Computed values

NaYIn2Br6 (R3, #146) | DFT-r2SCAN | atomic volume 34.6 Å^3/atom
Ba3Mg2As4 (C2/m, #12), at 3 GPa | DFT-PBEsol | wavenumber of the lowest-lying optical phonon at the Brillouin zone centre (negative if imaginary) 62.56 cm⁻¹
Fe3PbSb2 (P-6m2) | DFT-PBEsol | elastic stiffness c13 48.98 GPa | elastic stiffness c33 139.1 GPa | elastic stiffness c44 45.00 GPa | largest single-site spin moment (m_max) 2.200 μ_B | Poisson's ratio νH in the Hill approximation 0.284 | polycrystalline longitudinal sound velocity 3.988 km/s
Sc3Sb2 (R-3m, #166) | PET-OMAD-S (machine-learned potential) | formation enthalpy -0.71 eV atom⁻¹
SnGeSiO6 (P312) | DFT-PBEsol | bulk modulus 229 GPa
MnSn4 (Fmmm, #69) | optPBE-vdW | atomic volume 25.7 Å^3/atom
LiLaAg2 (R-3m, #166) | DFT-PBEsol | elastic stiffness c13 41.10 GPa | elastic stiffness c33 82.14 GPa | elastic stiffness c44 22.06 GPa | Poisson's ratio νH in the Hill approximation 0.327 | polycrystalline longitudinal sound velocity 3.495 km/s | transverse sound velocity vt of the polycrystalline aggregate 1.771 km/s
SrCu2Al3 (P6/mmm, #191) | DFT-r2SCAN | atomic volume 17.9 Å^3/atom
YPdAu4 (F-43m) | DFT-r2SCAN | atomic volume 19.1 Å^3/atom
SrZn5 (F-43m) | DFT (LDA) | atomic volume 17.2 Å^3/atom [expt.: SrZn5 (Pnma): volume 19.59 Å³/atom (diffraction)]
In6N3PAs2 (P31m, #157), at 6 GPa | DFT-PBEsol | density of electronic states g(E) within roughly 0.4 eV on either side of the Fermi level 0.150 states/eV per atom
Ti3InC2 MAX phase | DFT-PBEsol | phonon-induced electrical resistivity parallel to the basal plane at 300 K 10.29 μΩ-cm | c-axis electron-phonon resistivity at 300 K 38.28 μΩ-cm | dimensionless electron–phonon coupling λel-ph 0.158 | mean free path of electrons at 300 K 14.59 nm
ZrV2C (Cmcm, #63) | DFT-PBEsol | Debye temperature from elastic constants 583.8 K
Ag2Zn (I4/mmm, #139), -1.2% biaxial strain in the (100) plane | DFT-HSE06 | density of electronic states g(E) within roughly 0.2 eV on either side of the Fermi level 0.244 states/eV per atom | avg. Fermi velocity vF 13.29 10⁵ m/s | mean in-plane normal stress in the tension-positive convention -0.658 GPa
Ag2NiSnS4 (Fmm2) | DFT-PBEsol | density 5.139 g/cm3 | average distance from each atom to its closest neighbor 2.287 Å | cell parameter a 7.652 Å | lattice constant b 7.653 Å | length of lattice vector c 11.51 Å | Ni-site bond length averaged over the 4 nearest neighbours 2.174 Å
RuIrGeSi (P4mm, #99) | DFT-HSE06 | density of electronic states g(E) within roughly 0.2 eV on either side of the Fermi level 0.326 states/eV per atom | avg. Fermi velocity vF 6.889 10⁵ m/s
RbAu3Te2 (P-3m1, #164) | PET-OMat-S (machine-learned potential) (remark: without LO-TO splitting) | highest Γ-point phonon frequency 195 cm⁻¹
Mg2PbSnTe4 (P2/m, #10) | DFT-HSE06 (remark: doubtful: the gap is so narrow that the bands may be inverted) | electron effective mass 0.19 m0
γ-germanium nitride, +2% uniaxial strain along [001] | DFT (LDA) | calculated band gap Eg 1.96 eV
ZrTiNbAu (Cmm2) | DFT-HSE06 | density of electronic states g(E) within roughly 0.4 eV on either side of the Fermi level 0.806 states/eV per atom
scandium(III) sulfide (C2/m, #12) | DFT-HSE06 | calculated band gap Eg 2.07 eV [expt.: Sc2S3 (Fddd): band gap 2.53 eV (powder, diffuse reflection spectroscopy)]
K3SbTe3 (R3m) | DFT-HSE06 | calculated band gap Eg 1.68 eV
B1 aluminum nitride, +2.4% shear strain between [110] and [001] | AM05 | ΔE vs. the undeformed cell 4.685 meV/atom | tangential stress 7.555 GPa
Ti3S2Se4 (P3m1, #156), -0.5% biaxial strain in the (0001) plane | HSE06+D3(BJ) | density of electronic states g(E) within roughly 0.2 eV on either side of the Fermi level 0.124 states/eV per atom | ΔE vs. the undeformed cell 0.560 meV/atom | mean in-plane normal stress in the tension-positive convention -0.852 GPa